Simulation summary

formula & symmetry & system & experimental value & theory & remark & result \\
\hline
MgCu$_2$GeTe$_4$ & No. 82 & - & - & PBE+D2 & - & calculated band gap 0.0 eV \\
hexagonal Ge$_2$Bi$_2$Te$_5$ & No. 164 & (0001) biaxial strain, ε = -1.5% & - & rev-vdW-DF2 & - & calculated band gap 0.5 eV \\
rhombohedral WS$_2$ & - & - & WS2 (P63/mmc): highest zone-centre phonon 438 cm⁻¹ (at 300 K, by infrared reflectance, on a pressed pellet) & optB88-vdW & without LO-TO splitting & highest phonon wavenumber at q = 0 (without LO–TO splitting) 420 1/cm \\
FePt & No. 166 & - & FePt (tetraferroplatinum, tetragonal, P4/mmm): density 15.16 g/cm³ & DFT-PBEsol & - & D$_{calc}$ 15.40 g/cm³; mean nearest-neighbor separation 2.659 Å; a-axis length 2.690 Å; lattice constant c 12.95 Å; average nearest-neighbor distance at the 12-coordinate Pt site 2.674 Å \\